Computed values

Q: What does PET-OMat-S (machine-learned potential) give for Mn3NiAl4 (space group Fmmm, No. 69)?
A: The mean atomic volume is 12.7 Å3/atom.

Q: What does SevenNet-l3i5 (machine-learned potential) give for Cu4Cd2SnSiS2Se6 (space group Cm, No. 8) (uniaxial strain ε = +2% along [001])?
A: The mean atomic volume is 23.4 Å3/atom.

Experimentally, SiC (R3m) has a volume of 10.36 Å³/atom (diffraction).
Q: What does DFT (PBEsol) give for SiC (space group P-4m2, No. 115)?
A: The mean atomic volume is 10.5 Å3/atom.

Task: estimate the BEEF-vdW result for Nb3MoRu2 (space group P4/mmm) (-1% biaxial strain in the (001) plane).
Answer: mean atomic volume 16.2 Å3/atom

Task: estimate the r2SCAN meta-GGA result for Cu6Hf2TaAs6 (space group P-31m, No. 162) (biaxially strained by -1.5% in the (11-20) plane).
Answer: mean atomic volume 16.4 Å3/atom

As measured, ZrS (P4/nmm) has a volume of 19.88 Å³/atom (diffraction).
Task: estimate the r2SCAN meta-GGA result for ZrS (space group P4/nmm, No. 129).
Answer: mean atomic volume 18.0 Å3/atom

Q: What does DFT (PBEsol) give for YBiO4 (space group I41/amd, No. 141) (biaxially strained by -2.4% in the (001) plane)?
A: The mean atomic volume is 14.9 Å3/atom.

Q: What does PET-OMat-S (machine-learned potential) give for Sc4CdCu2Zn (space group R-3m, No. 166)?
A: The mean atomic volume is 18.9 Å3/atom.

Task: estimate the DFT (PBEsol) result for Ti2CN (space group C2/m, No. 12).
Answer: mean atomic volume 9.6 Å3/atom

Q: What does PET-MAD-S 1.6 (machine-learned potential) give for ScTa2In3 (space group Cmmm)?
A: The mean atomic volume is 20.3 Å3/atom.

Task: estimate the DFT (PBEsol) result for DyAgCu3Au (space group R3m, No. 160).
Answer: mean atomic volume 15.7 Å3/atom

Task: estimate the DFT (PBEsol) result for Y4PdPtN4 (space group Cmmm, No. 65).
Answer: mean atomic volume 14.7 Å3/atom

Q: What does TPSSh give for Cs2TiClBr5 (space group I4mm)?
A: The mean atomic volume is 37.3 Å3/atom.

Task: estimate the HSE06 hybrid DFT result for TiTa2NiSi4 (space group Pmm2, No. 25).
Answer: mean atomic volume 14.5 Å3/atom

Task: estimate the DFT (PBEsol) result for CsRbAg2Br6 (space group I-4m2, No. 119) (remark: doubtful: the k-mesh, or the interpolation on it, may be too coarse).
Answer: mean atomic volume 30.2 Å3/atom

Q: What does DFT (PBEsol) give for InGaAl4Bi4P2 (space group Cm, No. 8)?
A: The mean atomic volume is 28.4 Å3/atom.

In the lab, AlN (P63mc) shows a volume of 10.43 Å³/atom (diffraction).
Q: What does PET-OMAD-S (machine-learned potential) give for wurtzite AlN (space group P63mc, No. 186)?
A: The mean atomic volume is 10.5 Å3/atom.

Task: estimate the r2SCAN+SOC result for Ba4Zr3S10 (space group I4/mmm) (-3% uniaxial strain along [110]).
Answer: mean atomic volume 26.2 Å3/atom

Task: estimate the PET-OMat-S (machine-learned potential) result for La2BiTe (space group Cmme, No. 67).
Answer: mean atomic volume 35.5 Å3/atom

Experiment gives TiHg (P4/mmm) a volume of 18.29 Å³/atom (diffraction).
Task: estimate the PET-OMat-S (machine-learned potential) result for TiHg (space group P4/nmm).
Answer: mean atomic volume 19.1 Å3/atom

Q: What does HSE06 hybrid DFT give for LiNaAl2Se4 (space group Pmm2)?
A: The mean atomic volume is 24.8 Å3/atom.

Experimentally, YbMn2Ge2 (I4/mmm) has a volume of 17.89 Å³/atom (diffraction).
Task: estimate the MS-B86bl result for YbMn2Ge2 (space group I4/mmm, No. 139) (remark: not the ground state).
Answer: mean atomic volume 16.8 Å3/atom

Q: What does PET-OMAD-S (machine-learned potential) give for Cu2In4AsPSe4 (space group C222)?
A: The mean atomic volume is 25.0 Å3/atom.

Task: estimate the HSE06 hybrid DFT result for Sc8AsP3Te4 (space group R-3m).
Answer: mean atomic volume 21.9 Å3/atom

Task: estimate the SevenNet-0 (machine-learned potential) result for PbCdTe2 (space group C2/m, No. 12).
Answer: mean atomic volume 32.1 Å3/atom

Q: What does r2SCAN meta-GGA give for HfTi7O16 (space group P1) (-2% uniaxial strain along [001])?
A: The mean atomic volume is 11.0 Å3/atom.

Q: What does MACE-MPA-0 (machine-learned potential) give for In3AuAl3Ge2 (space group P-62m, No. 189)?
A: The mean atomic volume is 20.9 Å3/atom.

Task: estimate the rVV10 result for C26H12Se8 (space group P-1).
Answer: mean atomic volume 13.6 Å3/atom

Task: estimate the HSE06 hybrid DFT result for K2BaIrO4 (space group I-4m2).
Answer: mean atomic volume 17.8 Å3/atom

Task: estimate the MACE-MPA-0 (machine-learned potential) result for Y6GeTe3Se2 (space group C2/m, No. 12).
Answer: mean atomic volume 27.1 Å3/atom

As measured, unstrained ZnSe (P63mc) has a volume of 22.39 Å³/atom (diffraction).
Q: What does SOGGA11 give for wurtzite ZnSe (uniaxial strain ε = +1.5% along [11-20])?
A: The mean atomic volume is 24.3 Å3/atom.

Q: What does SevenNet-l3i5 (machine-learned potential) give for WNi7 (space group Fm-3m, No. 225) (uniaxial strain ε = +0.8% along [111])?
A: The mean atomic volume is 11.3 Å3/atom.